Calculated properties

- WZ AlAs, (10-10) surface, 14.0 Å film: DFT (r2SCAN) E_vac − E_VBM 5.6 eV [experiment: AlAs (F-43m): ionisation energy 6 eV]
- orthorhombic Cr2 Si6 W1 (C222): PET-OMat-S (machine-learned potential) cell volume per atom 13 Å³ per atom
- hexagonal FeTe (P63/mmc): DFT-PBE density of states within about 0.4 eV of the Fermi energy 0.986 states/eV per atom, spin polarization ratio near the Fermi energy -33.53 %, highest spin moment of any atom 1.909 Bohr magnetons [experiment: FeTe (P4/nmm): ordered moment 2.3 μB (for Fe, approximate)]
- epsilon-TaN (P-62m), (10-10) surface, 7.4 Å film: DFT (LDA) specific surface energy 3.2 J/m2
- tetragonal P1 Pt5 Zn1 (P4/mmm), Se on the P site (Se_P), 1 in 4: DFT-PBE a 3.942 Å, lattice parameter c 7.017 Å, average bond length at the dopant site (8 nearest neighbors) 2.532 Å, relative variation of the volume per atom 1.543 %
- orthorhombic Al5 As2 P3 (Imm2), (100) surface, 3.9 Å film: DFT-PBE E_vac − E_VBM 5.9 eV
- Zr2HfSnTe8 (P2/m): PBE+D3(BJ) density of states within about 0.4 eV of the Fermi energy 0.425 states/eV per atom
- wurtzite InP (P6_3mc): HSE06@PBE computed minimum direct energy gap 1.605 eV [experiment: InP (P63mc): band gap 1.42 eV (nanostructure, 300 K, photoluminescence)]
- PtNiAg2Al6 (Cm), Si substituting for Al (next to 3 Ag, 6 Al, 1 Ni and 1 Pt), 8.33% Si: DFT (LDA) a 12.45 Å, lattice parameter b 4.220 Å, lattice parameter c 7.293 Å, average bond length at the dopant site (11 nearest neighbors) 2.822 Å, relative variation of the volume per atom -0.365 %
- Bi2ScSbSe2Te4 (Pm), sheet, 1 layer: PBE+D3(BJ) (remark: doubtful) conduction band minimum below the vacuum level 4.5 eV
- cubic Co1 Ni3 Si8 (Pm-3m), neutral Ni vacancy (V_Ni), 24-atom cell: DFT-PBEsol average outward displacement of the defect's nearest neighbors -0.055 Å, maximum host-atom displacement 0.217 Å
- tetragonal Cl2 Fe1 (P4_2/mnm): PW91 (remark: not the ground state) computed band-gap energy 0.0 eV
- rhombohedral Ge1 Si1 (R-3m), (0001) surface, 19.4 Å film, hydrogen-capped: DFT (LDA) computed minimum direct energy gap 0.777 eV
- chalcopyrite MgSiP2: PET-OMat-S (machine-learned potential) ΔHf -0.4 eV atom⁻¹
- orthorhombic Ge3 N8 Si3 (Imm2), neutral H interstitial defect (H_i), 28-atom cell, from the pure elements: PET-OMat-S (machine-learned potential) formation energy 1.5 eV
- orthorhombic Ba1 S2 (Cmmm), (100) surface, 8.6 Å film: DFT-PBE E_vac − E_VBM 3.4 eV